r²SCAN run on FeRhPdZn (F-43m), neutral Zn vacancy, 32-atom cell finished: DOS within ~0.4 eV of E_F = 0.517 states/eV per atom, spin polarization ratio near the Fermi energy = -60.53 %, total spin moment m_s of the cell = 34.2 Bohr magnetons, highest spin magnetic moment among all atomic sites = 3.485 Bohr magnetons
HSE run on LaRh6Si4 (P-6m2, No. 187), arsenic dopant on a silicon site (As_Si) (8-fold site), 1 in 12 finished: substitutional energy = 0.46 eV
PET-OMat-S (machine-learned potential) run on Fe3PtNi8 (P2/m, No. 10), neutral nickel vacancy defect (Vac_Ni) (site 5 of 5), 24-atom cell, from the pure elements finished: energy of formation = 1.64 eV
HSE run on MgZn3S3Se (P3m1) finished: volume = 21.4 Å^3/atom
LDA run on Zr5Sb3Se (P63/mcm), neutral Se interstitial, 36-atom cell finished: DOS within ~0.4 eV of E_F = 0.598 states/eV per atom
HSE run on tetragonal PbTiO3 (P4mm, No. 99) (remark: doubtful: it relaxed to a cell whose proportions differ from the given one's by over 8%) finished: volume = 13.5 Å^3/atom [expt.: volume 12.67 Å³/atom (158 K, diffraction)]
PET-OMAD-S (machine-learned potential) run on Sc3Ir2In3 (P-62m) finished: volume = 19.2 Å^3/atom
GGA-PBEsol run on YPdZnGe2 (I-4m2), Sb substituting for Ge, 1 in 10 finished: DOS within ~0.4 eV of E_F = 0.240 states/eV per atom
r²SCAN run on CsCu5Se3 (Pmma, No. 51), (100) surface, 9.9 Å film finished: CBM depth below vacuum = 3.78 eV
OFR2 run on PdNi2Ge2Si (P4mm, No. 99) finished: volume = 13.8 Å^3/atom
MEAM (force field) run on Co4Pt (I4/m, No. 87) finished: bulk modulus = 204 GPa
PET-OMat-S (machine-learned potential) run on MoRu (C2, No. 5), (100) surface, 14.0 Å film finished: γ_surf = 2.59 J/m²
HSE06+D3(BJ) run on Hf3S4Te2 (C2/m) finished: calculated band-gap energy = 0.00 eV
GGA-PBEsol run on TiW2Mn (P4/nmm, No. 129) finished: bulk modulus = 259 GPa
r²SCAN run on Ti2ZnGa (P4/mmm, No. 123), lithium dopant on a gallium site (Li_Ga), 1 in 8 finished: cell length a = 4.005 Å, c-axis lattice parameter = 3.823 Å, average bond length at the dopant site (12 nearest neighbors) = 2.796 Å, atomic volume change ΔΩ/Ω_0 = 0.140 %
r²SCAN run on YAuSi (P63mc, No. 186), neutral yttrium vacancy defect (Vac_Y), 24-atom cell, from the pure elements finished: energy of formation = 4.25 eV
HSE run on MnFeSn4 (I422, No. 97), (100) surface, 9.7 Å film finished: calculated band-gap energy = 0.00 eV
GGA-PBEsol run on ZrB2, (10-11) film, about 13 Å thick, with Ti for the outermost Zr finished: work function φ = 4.74 eV
r²SCAN run on UOTe (P4/nmm), neutral O vacancy, 24-atom cell (remark: doubtful: the cells may be in different spin or electronic states, so their differences needn't come from the stated change) finished: DOS within ~0.4 eV of E_F = 0.627 states/eV per atom
HSE run on ScPd6Pb2 (P-62m, No. 189) finished: volume = 17.6 Å^3/atom
r²SCAN run on Ni10InSn5 (Immm, No. 71) finished: DOS within ~0.4 eV of E_F = 0.558 states/eV per atom
LDA run on La3CrAlS7 (P63, No. 173) (remark: doubtful: the moment doesn't fit the electron count, so bands are partly filled on this k-mesh) finished: highest spin magnetic moment among all atomic sites = 3.215 Bohr magnetons
r2SCAN+rVV10 run on Cr (Im-3m, No. 229), (311) surface, 11.5 Å film finished: DOS within ~0.2 eV of E_F = 0.706 states/eV per atom
GGA-PBEsol run on SrIrBN (P4/nmm), (100) surface, 9.4 Å film finished: DOS within ~0.2 eV of E_F = 0.617 states/eV per atom